DFT results

With DFT-PBEsol, we obtain for α′-InAg$_{3}$ (at 10 GPa) (remark: without LO-TO splitting) a top zone-centre optical mode of 192 1/cm.
With revTPSS, we obtain for Ti$_{2}$Hf$_{2}$CN$_{3}$ (space group Cm, monoclinic) (+0.8% biaxial strain in the (001) plane) a D(E) averaged from about 0.2 eV below to about 0.2 eV above E$_{F}$ of 0.355 states/eV per atom.
Calculations on cubic MoC (space group Fm-3m) with DFT-PBE yield a D(E) averaged from about 0.2 eV below to about 0.2 eV above E$_{F}$ of 0.648 states/eV per atom, an average Fermi velocity of 5.718 10⁵ m/s, a modulus of rigidity (Hill average) of 160.5 GPa, an isotropic Young's modulus in the Voigt–Reuss–Hill (VRH) scheme of 415.1 GPa, a second-order elastic constant C$_{11}$ of 668.2 GPa and a second-order elastic constant C$_{12}$ of 168.4 GPa.
With DFT (LDA), we obtain for Ni (spins alternating (001) planes) (remark: doubtful: it includes the strain energy of another functional's geometry) a ΔE relative to the ferromagnetic (FM) start of 39.27 meV per Ni atom.
With DFT-PBE, we obtain for a sheet of PtTe2 a conduction band minimum below the vacuum level of 4.04 eV.
With DFT (LDA), we obtain for zircon-type VLaO$_{4}$ (+2% biaxial strain in the (100) plane) an elastic strain energy of 10.89 meV per atom and a mean biaxial stress (tension positive) of 5.697 GPa.
With MACE-MPA-0+D3(BJ) (machine-learned potential), we obtain for cuprite (Cu$_{2}$O) (+3% uniaxial strain along [111], other dimensions held) (remark: without LO-TO splitting) a top zone-centre optical mode of 600 1/cm. Experimentally, unstrained Cu2O (cuprite, Pn-3m) has a highest zone-centre phonon of 605 cm⁻¹ (single crystal, infrared reflectance with Kramers-Kronig transformation).
With DFT (r2SCAN), we obtain for SnC (space group P63mc) (+1% biaxial strain in the (0001) plane) a unit-cell parameter a of 3.604 Å, a lattice constant c of 11.63 Å, a density of 6.636 g/cc, a mean nearest-neighbor separation of 2.193 Å, a minimum first-shell coordination distance d$_{min}$ of Sn of 2.190 Å and a maximum distance from Sn to its first-shell neighbors of 2.201 Å.
With DFT-PBE, we obtain for ordered Si$_{0.5}$Sn$_{0.5}$ (space group Fm-3m, cubic) a D(E) averaged from about 0.2 eV below to about 0.2 eV above E$_{F}$ of 0.519 states/eV per atom and an average Fermi velocity of 12.93 10⁵ m/s.
Calculations on VTaO$_{5}$ (space group P2$_{1}$/m, monoclinic) (-3% biaxial strain in the (010) plane) with DFT-PBEsol yield a hole effective mass (harmonic mean over directions) of 2.087 mₑ, an elastic strain energy of 26.18 meV per atom and a mean biaxial stress (tension positive) of -11.33 GPa.
Calculations on InNa$_{5}$Se$_{2}$S$_{2}$ (space group P2$_{1}$, monoclinic) (-0.5% uniaxial strain along [001]) with PET-MAD-S 1.6 (machine-learned potential) yield an elastic strain energy of 0.044 meV per atom and a uniaxial stress (tension positive) of -0.109 GPa.
With DFT-PBEsol, we obtain for In$_{2}$GeSiO$_{7}$ (space group Cm, monoclinic) (-3% biaxial strain in the (001) plane) a calculated minimum direct band gap of 2.818 eV.
Calculations on Rb₂KFe₂F₇ (space group I4/mmm, No. 139) with PBE+U yield a total magnetic moment per atom of 0.00 μB per atom.
With MACE-MPA-0 (machine-learned potential), we obtain for Nb$_{2}$HfPb$_{3}$O$_{9}$ (space group Cmmm, orthorhombic) (-2% biaxial strain in the (001) plane) a volume of 13.8 A^3/atom.
With DFT (r2SCAN), we obtain for TaAlO$_{4}$ (space group Cmmm, orthorhombic) (remark: without LO-TO splitting) a top zone-centre optical mode of 862 1/cm.
With DFT-PBEsol, we obtain for KLiTa2O6 (space group R3) (+1.5% biaxial strain in the (0001) plane, other dimensions held) a mean nearest-neighbor separation of 2.023 Å and a minimum first-shell coordination distance d$_{min}$ of O of 1.912 Å.